DFT results

[PBEsol] Ni2RuCuAl2 (P-4m2, tetragonal), at 5 gigapascals: lattice constant a = 4.063 Å, c-axis length = 5.187 Å, calculated density = 6.514 g/cm³, ⟨d_NN⟩ = 2.366 Å, shortest Ni nearest-neighbour distance = 2.378 Å, largest Ni–ligand distance in the first coordination shell = 2.878 Å
[PBE] Pt2Al3 (P-3m1, trigonal): lattice constant a = 4.241 Å, c-axis length = 5.228 Å, calculated density = 9.604 g/cm³, ⟨d_NN⟩ = 2.528 Å, shortest Pt nearest-neighbour distance = 2.510 Å, largest Pt–ligand distance in the first coordination shell = 3.006 Å [experiment: a = 4.207, c = 5.173 Å (Ni2Al3 type, powder XRD with LaB6 standard); Pt2Al3 (phase not stated): density 9.862 g/cm³ (phase stable below 1794 K, X-ray)]
[PBE+D3(BJ)] HfSnP2I2 (Pm, monoclinic), -1% equibiaxial strain in (100): lattice constant a = 6.140 Å, unit-cell parameter b = 3.836 Å, c-axis length = 6.954 Å, calculated density = 6.217 g/cm³, ⟨d_NN⟩ = 2.675 Å, shortest P nearest-neighbour distance = 2.541 Å
[PBEsol] alpha-quartz silica: lattice constant a = 4.958 Å, c-axis length = 5.453 Å, calculated density = 2.578 g/cm³, ⟨d_NN⟩ = 1.621 Å [experiment: a = 4.913, c = 5.405 Å (α-quartz), density 2.6 g/cm³ (α-quartz, single crystal)]
[PBEsol] Lu2Pt8GaSb (R3m, rhombohedral), at 20 gigapascals: lattice constant a = 5.141 Å, c-axis length = 25.26 Å, calculated density = 18.11 g/cm³, ⟨d_NN⟩ = 2.679 Å, shortest Ga nearest-neighbour distance = 2.826 Å, largest Ga–ligand distance in the first coordination shell = 2.826 Å
[PBEsol] Fe3Ni2 (I4/mmm): lattice constant a = 2.882 Å, c-axis length = 13.31 Å, calculated density = 8.560 g/cm³, ⟨d_NN⟩ = 2.418 Å
[PBE] rock-salt PbTe (Fm-3m): lattice constant a = 6.563 Å, calculated density = 7.868 g/cm³, ⟨d_NN⟩ = 3.281 Å [experiment: a = 6.462 Å (298 K), density 8.16 g/cm³ (given as specific gravity)]
[rev-vdW-DF2] WNbSe2Te2 (P3m1), +0.8% biaxial strain in the (0001) plane: lattice constant a = 3.523 Å, c-axis length = 26.85 Å, calculated density = 7.938 g/cm³, ⟨d_NN⟩ = 2.666 Å, shortest Se nearest-neighbour distance = 2.577 Å, largest Se–ligand distance in the first coordination shell = 2.624 Å